Relaxed structures from a DFT study of H on Te's site in CdTe (F-43m)

They can include metastable forms and reference structures, such as a clean host or a free molecule. Learned potentials proposed many of the starting structures, and made any amorphous part.

A periodic cell (Cd27HTe26, charge +1), relaxed in r2SCAN+rVV10:
54
Lattice="9.7754 0 -9.7754 0 9.7754 -9.7754 9.7754 9.7754 0" pbc="T T T"
Cd 16.31 16.292 -19.473
H 11.436 11.378 -18.957
Te 14.489 14.464 -18.102
Te 18.097 18.073 -18.067
Cd 13.08 16.221 -16.404
Te 17.893 14.675 -14.782
Te 14.71 17.862 -14.794
Te 11.369 8.063 -14.604
Te 8.105 11.353 -14.615
Te 14.747 11.453 -14.579
Te 11.471 14.713 -14.589
Cd 19.501 13.083 -13.117
Cd 16.306 16.29 -13.099
Cd 13.106 19.484 -13.138
Cd 9.805 9.79 -12.98
Cd 13.026 13.014 -12.954
Cd 6.475 13.051 -12.971
Cd 9.768 16.355 -12.959
Cd 13.053 6.454 -12.943
Cd 16.366 9.758 -12.937
Te 11.362 4.817 -11.389
Te 8.137 8.115 -11.431
Te 14.678 8.12 -11.362
Te 4.854 11.34 -11.417
Te 11.41 11.384 -11.352
Te 17.98 11.445 -11.377
Te 8.144 14.661 -11.375
Te 14.697 14.674 -11.418
Te 11.473 17.951 -11.401
Cd 9.807 6.553 -9.794
Cd 6.567 9.798 -9.802
Cd 9.765 13.034 -9.752
Cd 16.258 13.005 -9.78
Cd 13.013 16.241 -9.787
Cd 13.048 9.757 -9.737
Te 8.13 4.893 -8.191
Te 4.881 8.14 -8.199
Te 11.399 8.129 -8.127
Te 8.149 11.38 -8.135
Te 14.658 11.401 -8.127
Te 11.415 14.635 -8.137
Cd 16.356 9.748 -6.62
Cd 6.461 13.072 -6.628
Cd 9.752 16.333 -6.617
Cd 3.255 3.252 -6.481
Cd 6.508 6.533 -6.531
Cd 9.785 9.782 -6.491
Cd 9.408 3.656 -6.093
Cd 3.664 9.393 -6.062
Te 4.895 4.885 -4.883
Te 8.141 8.13 -4.878
Te 11.409 11.388 -4.865
Cd 0.354 0.321 -0.038
Cd 2.932 2.892 -0.045

A periodic cell (Cd27HTe26, charge -1), relaxed in r2SCAN+rVV10 with forces of up to 0.12 eV/Å left:
54
Lattice="9.7754 0 -9.7754 0 9.7754 -9.7754 9.7754 9.7754 0" pbc="T T T"
Te 14.682 14.658 -17.876
Te 17.924 18.01 -17.936
H 12.844 11.413 -17.764
Cd 9.811 6.658 -16.296
Cd 12.907 16.192 -16.258
Cd 16.211 19.504 -16.25
Cd 16.371 13.11 -16.222
Te 11.149 14.437 -14.911
Te 11.56 8.321 -14.812
Te 8.085 11.417 -14.693
Te 14.534 17.865 -14.652
Te 14.746 11.455 -14.59
Te 18.036 14.728 -14.618
Cd 12.907 13.106 -13.162
Cd 9.793 9.796 -13.138
Cd 16.263 16.306 -13.053
Cd 12.945 6.528 -13.014
Cd 16.325 9.753 -12.969
Cd 9.878 16.27 -13.043
Cd 12.896 19.461 -12.96
Cd 9.819 3.298 -12.915
Te 8.235 8.091 -11.467
Te 14.531 14.699 -11.479
Te 14.619 8.134 -11.388
Te 4.849 11.323 -11.395
Te 11.376 11.415 -11.437
Te 17.905 11.422 -11.362
Te 8.132 14.673 -11.414
Te 11.146 18.087 -11.26
Te 11.577 4.706 -11.203
Cd 16.21 13.112 -9.854
Cd 12.893 16.396 -9.892
Cd 9.805 6.419 -9.79
Cd 16.312 6.563 -9.752
Cd 6.573 9.704 -9.831
Cd 12.995 9.81 -9.764
Cd 9.754 13.046 -9.768
Cd 3.348 12.659 -9.38
Cd 9.709 0.834 -9.053
Te 8.076 4.886 -8.156
Te 4.889 8.089 -8.212
Te 11.369 8.128 -8.152
Te 8.112 11.392 -8.15
Te 11.378 14.698 -8.157
Te 14.644 11.421 -8.15
Cd 9.745 2.767 -7.075
Cd 3.492 10.065 -6.757
Cd 6.488 6.52 -6.483
Cd 9.753 9.786 -6.503
Cd 12.987 13.046 -6.528
Te 4.829 4.881 -4.861
Te 8.149 8.112 -4.864
Te 11.379 11.407 -4.863
Cd 6.478 3.257 -3.228

A periodic cell (Cd27HTe26, charge -3), relaxed in r2SCAN+rVV10:
54
Lattice="9.7754 0 -9.7754 0 9.7754 -9.7754 9.7754 9.7754 0" pbc="T T T"
Cd 10.5 10.389 -19.402
Cd 16.27 16.353 -19.371
Te 14.442 14.584 -18.128
Te 18.014 18.104 -18.056
H 11.339 9.807 -17.8
Cd 11.605 12.566 -16.818
Cd 12.62 9.919 -16.415
Cd 16.049 13.083 -16.362
Cd 6.654 9.835 -16.267
Cd 13.015 16.234 -16.299
Cd 19.43 16.418 -16.33
Te 8.298 11.574 -14.802
Te 17.804 14.654 -14.754
Te 14.546 11.326 -14.689
Te 11.293 14.633 -14.716
Te 14.671 17.942 -14.741
Te 11.313 8.124 -14.578
Cd 9.64 9.857 -13.053
Cd 6.565 12.961 -13.065
Cd 13.019 13.127 -13.078
Cd 13.09 6.603 -13.021
Cd 3.3 9.784 -13.044
Cd 16.312 9.964 -12.988
Cd 19.458 13.106 -13.039
Cd 16.249 16.316 -13.041
Te 11.328 5.019 -11.482
Te 8.052 8.193 -11.361
Te 14.71 8.206 -11.372
Te 11.374 11.444 -11.409
Te 4.755 11.53 -11.358
Te 14.7 14.634 -11.353
Te 8.076 14.727 -11.394
Te 11.405 17.957 -11.426
Te 18.045 11.375 -11.308
Cd 12.233 2.887 -9.777
Cd 3.298 6.612 -9.794
Cd 6.377 9.847 -9.762
Cd 13.046 9.854 -9.763
Cd 9.747 13.117 -9.784
Cd 6.714 3.363 -9.692
Cd 9.66 6.514 -9.714
Te 11.39 8.185 -8.153
Te 8.084 11.463 -8.148
Te 14.71 11.463 -8.135
Te 11.385 14.74 -8.139
Te 4.837 8.207 -8.04
Te 8.399 4.751 -7.937
Cd 6.625 6.496 -6.621
Cd 3.275 3.336 -6.523
Cd 9.751 9.834 -6.519
Te 4.935 4.933 -4.882
Te 8.106 8.205 -4.875
Te 11.399 11.462 -4.887
Cd 9.765 6.569 -3.259

A periodic cell (Cd27HTe26, charge -2, atomic moments summing to 0.4 μB), relaxed in r2SCAN+rVV10 with forces of up to 0.22 eV/Å left:
54
Lattice="9.7754 0 -9.7754 0 9.7754 -9.7754 9.7754 9.7754 0" pbc="T T T"
Cd 10.139 9.927 -19.232
Te 14.639 14.728 -17.975
H 11.404 10.041 -17.909
Te 17.935 17.989 -17.906
Cd 10.737 12.958 -17.189
Cd 12.681 9.918 -16.602
Cd 16.172 13.056 -16.303
Cd 9.71 6.552 -16.243
Cd 6.605 9.883 -16.202
Cd 13.052 16.325 -16.236
Te 14.513 11.297 -14.822
Te 8.309 11.616 -14.812
Te 11.337 14.607 -14.778
Te 11.364 8.191 -14.657
Te 17.871 14.615 -14.645
Te 14.668 18.006 -14.629
Cd 13.032 13.051 -13.152
Cd 13.043 6.601 -13.051
Cd 9.679 9.875 -13.096
Cd 6.493 6.537 -13.022
Cd 16.304 9.979 -13.042
Cd 6.524 12.944 -13.03
Cd 9.757 3.278 -12.947
Cd 3.256 9.843 -12.947
Te 11.418 4.962 -11.415
Te 8.088 8.221 -11.402
Te 14.69 8.226 -11.43
Te 11.396 11.436 -11.432
Te 14.692 14.578 -11.419
Te 8.121 14.687 -11.43
Te 11.398 17.906 -11.398
Te 18.084 11.3 -11.263
Te 4.717 11.557 -11.234
Cd 6.655 3.275 -9.759
Cd 3.325 6.529 -9.816
Cd 9.706 6.545 -9.784
Cd 16.316 6.604 -9.773
Cd 6.419 9.835 -9.76
Cd 13.038 9.837 -9.772
Cd 9.778 13.092 -9.786
Cd 12.622 3.219 -9.417
Te 11.404 8.166 -8.154
Te 8.123 11.448 -8.151
Te 8.28 4.817 -8.056
Te 4.876 8.139 -8.103
Te 14.693 11.44 -8.135
Te 11.394 14.718 -8.138
Cd 3.27 3.318 -6.518
Cd 6.588 6.511 -6.529
Cd 9.779 9.822 -6.524
Te 4.914 4.904 -4.861
Te 8.137 8.204 -4.871
Te 11.405 11.447 -4.872
Cd 9.802 6.52 -3.314

A periodic cell (Cd27HTe26, atomic moments summing to 0.4 μB), relaxed in r2SCAN+rVV10:
54
Lattice="9.7754 0 -9.7754 0 9.7754 -9.7754 9.7754 9.7754 0" pbc="T T T"
Cd 16.287 16.28 -19.491
Cd 12.743 12.317 -19.019
H 11.126 11.249 -18.89
Te 14.534 14.484 -18.024
Te 18.021 18.01 -18.001
Cd 13.115 10.111 -16.472
Cd 13.113 16.271 -16.378
Cd 9.842 6.648 -16.286
Cd 16.307 13.157 -16.287
Te 11.568 8.264 -14.754
Te 18.015 14.717 -14.681
Te 14.695 17.903 -14.711
Te 8.092 11.359 -14.579
Te 14.743 11.457 -14.621
Te 11.473 14.693 -14.618
Cd 6.566 6.541 -13.063
Cd 9.884 9.741 -13.053
Cd 3.296 9.766 -13.053
Cd 9.837 3.35 -12.964
Cd 12.973 6.47 -12.973
Cd 13.075 13.018 -12.976
Cd 9.774 16.321 -12.999
Cd 6.421 13.029 -12.927
Te 17.894 11.422 -11.468
Te 8.238 8.109 -11.419
Te 14.649 8.105 -11.378
Te 11.406 11.411 -11.376
Te 8.136 14.653 -11.386
Te 14.688 14.707 -11.409
Te 11.405 17.948 -11.401
Te 4.811 11.361 -11.292
Te 11.578 4.685 -11.216
Cd 9.904 0.229 -9.816
Cd 3.257 6.547 -9.781
Cd 9.903 6.461 -9.833
Cd 6.589 9.75 -9.807
Cd 13.031 9.771 -9.761
Cd 16.264 13.001 -9.81
Cd 9.77 13.049 -9.736
Te 8.113 4.908 -8.201
Te 4.87 8.198 -8.169
Te 11.403 8.137 -8.128
Te 8.13 11.415 -8.124
Te 14.647 11.409 -8.138
Te 11.408 14.688 -8.14
Cd 16.321 9.769 -6.584
Cd 6.456 6.54 -6.533
Cd 9.778 9.809 -6.509
Cd 13.004 13.044 -6.503
Cd 9.416 3.618 -6.137
Te 4.87 4.875 -4.868
Te 8.146 8.111 -4.912
Te 11.4 11.404 -4.857
Cd 6.513 9.71 -3.251

A periodic cell (Cd27HTe26, atomic moments summing to 0.4 μB), relaxed in r2SCAN+rVV10:
54
Lattice="9.7754 0 -9.7754 0 9.7754 -9.7754 9.7754 9.7754 0" pbc="T T T"
H 10.451 11.267 -18.153
Te 17.902 17.938 -17.886
Te 14.699 14.68 -17.843
Cd 10.157 12.423 -16.602
Cd 9.775 6.544 -16.267
Cd 12.836 10.132 -16.29
Cd 16.216 19.519 -16.237
Te 11.272 14.489 -14.793
Te 11.394 8.207 -14.684
Te 8.213 11.345 -14.735
Te 14.695 11.44 -14.601
Te 17.907 14.7 -14.631
Te 14.572 17.885 -14.615
Cd 13.004 6.546 -13.076
Cd 13.008 13.108 -13.06
Cd 6.473 6.532 -12.985
Cd 9.735 9.745 -12.981
Cd 9.824 16.291 -13.043
Te 11.354 4.886 -11.414
Te 14.642 8.116 -11.401
Te 4.947 11.346 -11.449
Te 11.406 11.401 -11.425
Te 17.856 11.433 -11.414
Te 8.153 14.651 -11.416
Te 14.582 14.715 -11.352
Te 8.121 8.103 -11.332
Te 11.277 18.033 -11.279
Cd 6.51 3.356 -9.76
Cd 13.037 9.803 -9.777
Cd 9.807 13.051 -9.785
Cd 9.721 6.471 -9.671
Cd 3.229 6.647 -9.727
Cd 6.504 9.746 -9.683
Cd 9.693 0.259 -9.581
Te 11.41 8.134 -8.152
Te 14.675 11.403 -8.15
Te 8.169 11.409 -8.148
Te 11.396 14.686 -8.138
Te 8.277 4.7 -8.025
Te 4.792 8.254 -8.019
Cd 6.546 6.483 -6.578
Cd 3.267 3.276 -6.541
Cd 12.931 6.475 -6.456
Cd 9.781 9.769 -6.515
Cd 6.568 13.009 -6.471
Te 4.892 4.883 -4.896
Te 8.154 8.109 -4.906
Te 11.402 11.411 -4.902
Cd 6.597 3.252 -3.346
Cd 6.529 9.734 -3.253
Cd 9.74 13.009 -3.281
Cd 12.935 9.763 -3.213
Cd 3.594 3.552 -0.29
Cd 6.546 6.544 -0.004

A periodic cell (Cd27HTe26, charge -1), relaxed in r2SCAN+rVV10 with forces of up to 0.15 eV/Å left:
54
Lattice="9.7754 0 -9.7754 0 9.7754 -9.7754 9.7754 9.7754 0" pbc="T T T"
Te 17.91 17.977 -18.03
Te 14.628 14.623 -17.877
Cd 10.232 11.909 -17.13
H 12.052 11.483 -16.543
Cd 19.511 16.384 -16.373
Cd 16.278 19.522 -16.301
Cd 13.017 10.036 -16.094
Te 8.281 11.398 -14.867
Te 11.183 14.457 -14.861
Te 11.389 8.169 -14.69
Te 17.905 14.75 -14.697
Te 14.581 17.896 -14.695
Te 14.801 11.47 -14.478
Cd 12.967 13.197 -13.119
Cd 9.92 16.274 -13.09
Cd 9.702 9.786 -13.048
Cd 16.223 16.322 -13.018
Te 11.319 4.92 -11.472
Te 4.942 11.373 -11.54
Te 11.413 11.407 -11.475
Te 17.854 11.471 -11.456
Te 8.156 14.666 -11.472
Te 8.102 8.14 -11.371
Te 14.657 8.086 -11.412
Te 14.572 14.744 -11.355
Te 11.232 18.097 -11.318
Cd 6.563 3.415 -9.765
Cd 3.186 6.709 -9.791
Cd 13.044 9.81 -9.819
Cd 9.806 13.06 -9.84
Cd 6.535 16.256 -9.758
Cd 9.666 6.479 -9.682
Cd 6.469 9.788 -9.727
Cd 9.836 0.543 -9.529
Te 11.417 8.133 -8.196
Te 8.166 11.421 -8.183
Te 14.693 11.418 -8.201
Te 11.392 14.709 -8.187
Te 8.298 4.723 -7.994
Te 4.777 8.283 -8.041
Cd 6.561 6.513 -6.645
Cd 9.776 9.756 -6.556
Cd 13.046 13.061 -6.599
Cd 6.554 13.011 -6.491
Cd 12.875 6.439 -6.436
Te 4.91 4.888 -4.951
Te 11.398 11.427 -4.955
Te 8.176 8.094 -4.92
Cd 6.653 3.243 -3.433
Cd 3.257 6.53 -3.332
Cd 12.926 9.739 -3.276
Cd 9.713 13.026 -3.345
Cd 6.599 9.687 -3.219
Cd 3.528 3.534 -0.367

A periodic cell (Cd27HTe26, charge -1), relaxed in r2SCAN+rVV10 with forces of up to 0.22 eV/Å left:
54
Lattice="9.7754 0 -9.7754 0 9.7754 -9.7754 9.7754 9.7754 0" pbc="T T T"
Cd 16.239 16.285 -19.396
Cd 12.273 12.111 -19.098
Te 18.028 18.14 -18.164
Te 14.433 14.448 -18.147
H 12.683 11.548 -17.233
Cd 9.714 6.735 -16.411
Cd 16.171 13.175 -16.352
Cd 13.178 10.037 -16.297
Te 11.462 8.279 -14.794
Te 17.938 14.763 -14.789
Te 14.635 17.917 -14.772
Te 11.449 14.631 -14.69
Te 8.025 11.383 -14.635
Te 14.842 11.444 -14.509
Cd 9.816 9.801 -13.081
Cd 16.291 16.334 -13.114
Cd 13.038 19.533 -13.051
Cd 9.744 3.439 -13.011
Cd 12.894 6.542 -13.029
Cd 13.07 13.018 -12.998
Cd 9.803 16.286 -12.998
Te 8.163 8.15 -11.456
Te 17.864 11.478 -11.479
Te 14.618 8.09 -11.378
Te 11.369 11.429 -11.387
Te 8.093 14.681 -11.388
Te 14.624 14.768 -11.416
Te 11.302 18.018 -11.399
Te 11.539 4.766 -11.313
Te 4.711 11.421 -11.284
Cd 9.873 6.507 -9.898
Cd 3.184 6.638 -9.803
Cd 6.503 9.801 -9.835
Cd 13.013 9.782 -9.774
Cd 16.213 13.04 -9.842
Cd 10.132 0.705 -9.735
Cd 9.729 13.076 -9.736
Te 8.107 4.918 -8.241
Te 11.374 14.725 -8.15
Te 4.866 8.19 -8.142
Te 11.354 8.158 -8.138
Te 8.082 11.421 -8.132
Te 14.603 11.451 -8.144
Cd 13.092 6.45 -6.675
Cd 16.306 9.736 -6.663
Cd 3.188 3.312 -6.491
Cd 6.47 6.538 -6.53
Cd 9.745 9.836 -6.496
Cd 9.458 3.508 -6.284
Te 4.854 4.907 -4.868
Te 8.155 8.095 -4.896
Te 11.357 11.442 -4.847
Cd 6.563 9.669 -3.169
Cd 6.371 3.255 -3.131

A periodic cell (Cd27HTe26, charge -1), relaxed in r2SCAN+rVV10 with forces of up to 0.17 eV/Å left:
54
Lattice="9.7754 0 -9.7754 0 9.7754 -9.7754 9.7754 9.7754 0" pbc="T T T"
H 11.41 9.995 -17.936
Te 14.682 14.772 -17.933
Te 17.888 17.955 -17.832
Cd 16.176 13.038 -16.285
Cd 6.587 9.941 -16.157
Cd 19.482 16.266 -16.226
Cd 13.071 16.376 -16.22
Te 14.49 11.256 -14.854
Te 8.313 11.674 -14.821
Te 11.367 14.655 -14.746
Te 11.316 8.19 -14.65
Te 17.865 14.586 -14.611
Te 14.684 18.032 -14.602
Cd 13.036 13.024 -13.162
Cd 13.051 6.61 -13.068
Cd 9.648 9.935 -13.095
Cd 6.498 6.539 -13.015
Cd 16.304 9.905 -13.041
Cd 6.511 12.95 -13.032
Cd 9.772 3.268 -12.92
Te 11.421 4.992 -11.418
Te 14.673 8.23 -11.42
Te 8.084 8.251 -11.423
Te 11.397 11.443 -11.431
Te 14.71 14.546 -11.442
Te 8.118 14.682 -11.43
Te 11.445 17.879 -11.434
Te 18.108 11.261 -11.235
Te 4.701 11.606 -11.216
Cd 6.654 3.25 -9.76
Cd 9.704 6.594 -9.806
Cd 16.325 6.606 -9.799
Cd 6.438 9.893 -9.796
Cd 13.024 9.853 -9.76
Cd 9.775 13.088 -9.787
Cd 13.099 16.237 -9.835
Cd 0.315 9.63 -9.462
Cd 12.668 3.334 -9.392
Te 4.901 8.119 -8.184
Te 11.408 8.172 -8.152
Te 8.246 4.871 -8.093
Te 14.69 11.444 -8.133
Te 8.126 11.455 -8.145
Te 11.394 14.707 -8.138
Cd 10.722 3.409 -7.425
Cd 2.924 9.668 -6.852
Cd 3.269 3.313 -6.515
Cd 6.563 6.521 -6.511
Cd 9.798 9.839 -6.535
Te 4.906 4.911 -4.866
Te 8.144 8.211 -4.891
Te 11.404 11.456 -4.866
Cd 9.764 6.52 -3.305
Cd 3.284 0.117 -3.176

A periodic cell (Cd27HTe26, charge -1), relaxed in r2SCAN+rVV10 with forces of up to 0.18 eV/Å left:
54
Lattice="9.7754 0 -9.7754 0 9.7754 -9.7754 9.7754 9.7754 0" pbc="T T T"
Cd 16.253 16.267 -19.448
Cd 12.618 11.932 -18.669
Te 14.514 14.485 -18.091
Te 18.018 18.028 -18.034
Cd 13.025 10.29 -16.528
Cd 13.161 16.251 -16.394
Cd 9.854 6.689 -16.293
Cd 16.259 13.179 -16.321
Te 11.583 8.312 -14.778
Te 18.016 14.733 -14.724
Te 14.707 17.91 -14.693
Te 8.097 11.366 -14.566
Te 14.77 11.453 -14.611
Te 11.507 14.68 -14.622
Cd 6.611 6.55 -13.055
Cd 9.853 3.411 -12.964
Cd 12.9 6.488 -13.002
Cd 9.899 9.747 -13.046
Cd 3.337 9.784 -13.008
Cd 13.126 13.022 -12.97
Cd 9.803 16.288 -12.981
Cd 6.387 12.997 -12.888
Te 17.818 11.453 -11.584
Te 8.255 8.128 -11.392
Te 14.647 8.082 -11.405
Te 11.428 11.426 -11.366
Te 8.127 14.652 -11.378
Te 14.7 14.746 -11.387
Te 11.42 17.933 -11.389
Te 11.628 4.682 -11.224
Te 4.761 11.404 -11.205
Cd 9.8 0.234 -9.939
Cd 9.959 6.45 -9.858
Cd 6.553 9.747 -9.788
Cd 13.06 9.754 -9.771
Cd 16.278 13.005 -9.819
Cd 3.31 6.601 -9.716
Cd 9.774 13.061 -9.725
H 10.79 1.624 -9.429
Te 8.196 4.847 -8.21
Te 11.42 8.139 -8.115
Te 4.917 8.194 -8.063
Te 8.133 11.416 -8.115
Te 14.653 11.42 -8.134
Te 11.425 14.702 -8.131
Cd 6.519 6.474 -6.553
Cd 16.33 9.772 -6.579
Cd 3.238 3.28 -6.473
Cd 9.787 9.812 -6.49
Cd 9.526 3.523 -6.178
Te 8.181 8.073 -4.909
Te 4.887 4.884 -4.848
Te 11.414 11.403 -4.83
Cd 6.488 9.669 -3.3

A periodic cell (Cd27HTe26, charge -2, atomic moments summing to 0.5 μB), relaxed in r2SCAN+rVV10 with forces of up to 0.20 eV/Å left:
54
Lattice="9.7754 0 -9.7754 0 9.7754 -9.7754 9.7754 9.7754 0" pbc="T T T"
Cd 9.954 9.777 -19.335
Cd 12.203 12.848 -18.426
H 11.281 10.023 -18.055
Te 14.596 14.582 -17.966
Te 17.876 17.827 -17.935
Cd 12.687 10.189 -16.761
Cd 6.601 9.818 -16.308
Cd 16.239 13.048 -16.263
Cd 13.12 16.307 -16.28
Cd 9.779 6.543 -16.224
Te 11.51 8.216 -14.768
Te 14.572 11.309 -14.78
Te 8.312 11.522 -14.835
Te 11.381 14.716 -14.685
Te 17.981 14.572 -14.613
Te 14.724 17.98 -14.648
Cd 6.571 6.518 -13.055
Cd 9.829 9.806 -13.148
Cd 6.5 12.924 -13.053
Cd 13.062 13.046 -13.15
Cd 12.947 6.51 -12.994
Cd 3.382 9.882 -12.955
Cd 16.306 9.96 -13.02
Cd 9.88 3.296 -12.868
Te 8.196 8.197 -11.456
Te 14.665 8.183 -11.453
Te 8.123 14.658 -11.461
Te 11.439 17.937 -11.454
Te 11.415 11.438 -11.438
Te 14.701 14.619 -11.448
Te 18.057 11.336 -11.269
Te 11.577 4.776 -11.202
Te 4.749 11.609 -11.237
Cd 6.477 9.861 -9.892
Cd 6.607 3.286 -9.771
Cd 9.811 6.502 -9.836
Cd 16.212 6.482 -9.815
Cd 3.333 6.563 -9.831
Cd 13.038 9.802 -9.785
Cd 9.779 13.088 -9.787
Te 4.844 8.267 -8.187
Te 8.144 11.427 -8.168
Te 14.684 11.427 -8.153
Te 11.427 14.712 -8.17
Te 8.119 4.984 -8.114
Te 11.421 8.147 -8.139
Cd 10.091 3.225 -6.898
Cd 3.271 3.311 -6.514
Cd 6.441 6.646 -6.535
Cd 9.799 9.831 -6.521
Te 4.903 4.915 -4.868
Te 8.124 8.219 -4.883
Te 11.441 11.427 -4.861
Cd 9.766 6.581 -3.272

A periodic cell (Cd27HTe26, atomic moments summing to 0.5 μB), relaxed in r2SCAN+rVV10 with forces of up to 0.12 eV/Å left:
54
Lattice="9.7754 0 -9.7754 0 9.7754 -9.7754 9.7754 9.7754 0" pbc="T T T"
Cd 10.127 10.003 -19.223
H 11.385 10.674 -17.955
Te 14.715 14.686 -17.867
Te 18.005 17.961 -17.93
Cd 12.669 10.065 -16.665
Cd 19.51 16.274 -16.242
Te 11.421 8.198 -14.761
Te 14.542 11.233 -14.807
Te 8.158 11.36 -14.678
Te 14.692 17.913 -14.653
Te 17.912 14.573 -14.649
Te 11.474 14.691 -14.621
Cd 13.02 6.607 -13.092
Cd 13.119 12.933 -13.097
Cd 9.836 9.749 -13.031
Cd 16.302 9.906 -13.04
Cd 6.524 13.029 -13.037
Cd 16.308 16.25 -13.04
Te 11.355 4.91 -11.454
Te 8.138 8.138 -11.427
Te 14.68 8.157 -11.428
Te 4.887 11.35 -11.409
Te 11.407 11.421 -11.414
Te 14.7 14.574 -11.437
Te 8.14 14.681 -11.422
Te 18.062 11.244 -11.282
Te 11.417 17.956 -11.334
Cd 3.334 6.498 -9.831
Cd 9.799 6.581 -9.765
Cd 16.342 6.605 -9.762
Cd 13.069 9.81 -9.806
Cd 16.358 12.938 -9.845
Cd 9.794 13.09 -9.781
Cd 6.54 9.747 -9.726
Te 8.108 4.914 -8.204
Te 11.416 8.193 -8.156
Te 8.163 11.423 -8.167
Te 11.414 14.705 -8.156
Te 4.805 8.203 -8.139
Te 14.669 11.424 -8.145
Cd 16.288 9.752 -6.574
Cd 3.268 3.319 -6.53
Cd 6.477 6.616 -6.541
Cd 13.031 6.585 -6.533
Cd 9.767 9.812 -6.5
Cd 6.477 12.931 -6.454
Cd 9.513 3.586 -6.251
Te 4.91 4.908 -4.885
Te 8.143 8.164 -4.884
Te 11.429 11.426 -4.901
Cd 12.991 9.746 -3.282
Cd 9.798 6.609 -3.215
Cd 9.724 12.935 -3.213
Cd 3.543 3.579 -0.274

A periodic cell (Cd64HTe63, atomic moments summing to 0.4 μB), relaxed in r2SCAN+rVV10:
128
Lattice="-13.0339 0 13.0339 0 13.0339 13.0339 -13.0339 13.0339 0" pbc="T T T"
Cd -6.526 3.267 3.268
Cd -9.774 6.533 3.253
Cd -12.962 9.89 3.253
Cd -0.337 3.589 3.605
Te -11.247 11.591 4.72
Te -4.878 4.883 4.897
Te -8.142 8.15 4.892
Te -14.689 14.602 4.938
Cd -9.783 3.251 6.531
Cd -6.534 6.51 6.536
Cd -13.008 6.558 6.501
Cd -16.259 9.786 6.497
Cd -9.788 9.837 6.462
Cd -3.259 9.761 6.508
Cd -19.525 13.03 6.494
Cd -12.919 12.99 6.491
Cd -16.339 16.279 6.573
Cd -9.735 16.264 6.567
Te -14.607 11.406 8.118
Te -14.662 17.919 8.149
Te -8.16 4.876 8.169
Te -11.345 8.134 8.156
Te -4.884 8.135 8.151
Te -8.131 11.393 8.15
Te -17.97 14.657 8.204
Te -11.395 14.662 8.171
Cd -12.965 3.339 9.835
Cd -16.255 6.523 9.762
Cd -6.525 9.743 9.795
Cd -19.526 9.778 9.765
Cd -13.007 9.758 9.764
Cd -0.007 9.789 9.784
Cd -22.77 13.015 9.762
Cd -16.25 13.034 9.75
Cd -9.751 13.025 9.785
Cd -3.269 13.01 9.752
Cd -13.033 16.302 9.79
Cd -16.306 19.544 9.798
Cd -9.837 6.41 9.874
Cd -19.639 16.271 9.862
Te -14.599 8.102 11.413
Te -8.16 8.101 11.418
Te -17.854 11.376 11.384
Te -11.393 11.397 11.406
Te -4.882 11.389 11.409
Te -14.655 14.662 11.411
Te -8.131 14.672 11.402
Te -17.935 17.901 11.42
Te -11.394 17.93 11.407
Te -14.661 21.179 11.411
Te -21.26 14.628 11.512
Te -11.231 4.639 11.621
Cd -12.891 0.227 12.965
Cd -12.898 6.448 12.955
Cd -19.548 6.528 13.029
Cd -16.238 9.746 13.03
Cd -22.801 9.8 13.024
Cd -9.765 9.765 13.034
Cd -19.499 13.004 12.993
Cd -13.021 13.033 13.036
Cd -6.519 13.024 13.024
Cd -9.767 16.298 13.034
Cd -3.289 16.255 12.998
Cd -13.019 19.567 13.043
Cd -16.294 16.285 13.051
Cd -19.625 19.462 13.07
Cd -16.237 22.855 13.058
Cd -23.087 15.541 13.57
H -24.74 14.536 13.711
Te -14.672 4.9 14.595
Te -21.181 11.444 14.644
Te -21.319 17.717 14.587
Te -17.922 21.163 14.62
Te -14.525 24.56 14.584
Te -11.399 8.132 14.663
Te -17.926 8.165 14.659
Te -14.65 11.403 14.669
Te -8.137 11.395 14.665
Te -17.933 14.666 14.673
Te -11.393 14.665 14.664
Te -4.901 14.664 14.664
Te -14.651 17.926 14.661
Te -8.138 17.93 14.662
Te -11.393 21.204 14.663
Cd -22.727 13.425 16.023
Cd -3.236 13.014 16.215
Cd -22.738 19.521 16.201
Cd -16.31 6.528 16.274
Cd -19.575 9.805 16.285
Cd -13.024 9.77 16.292
Cd -9.768 13.032 16.292
Cd -16.288 13.051 16.286
Cd -13.024 16.302 16.294
Cd -19.53 16.379 16.292
Cd -16.25 19.605 16.276
Cd -19.523 22.799 16.275
Te -14.653 8.121 17.914
Te -17.908 11.399 17.914
Te -11.397 11.4 17.923
Te -14.649 14.663 17.922
Te -8.143 14.66 17.927
Te -24.363 17.938 17.946
Te -11.39 17.926 17.921
Te -17.861 17.962 17.918
Te -21.165 21.154 17.889
Te -14.596 21.245 17.881
Te -17.885 24.441 17.89
Te -21.102 14.716 17.957
Cd -19.521 19.567 19.543
Cd -22.792 22.795 19.522
Cd -19.521 13.021 19.564
Cd -13.015 13.05 19.561
Cd -16.254 16.311 19.558
Cd -26.049 19.565 19.573
Te -21.152 24.419 21.15
Te -14.66 11.393 21.161
Te -17.901 14.678 21.174
Te -11.4 14.662 21.208
Te -21.158 17.948 21.186
Te -14.605 17.938 21.178
Te -24.424 21.195 21.189
Te -17.884 21.189 21.169
Cd -19.533 16.302 22.804
Cd -22.798 19.565 22.818
Te -14.689 14.689 24.371
Te -17.91 17.945 24.428
Te -21.166 21.199 24.435
Te -24.437 24.452 24.431
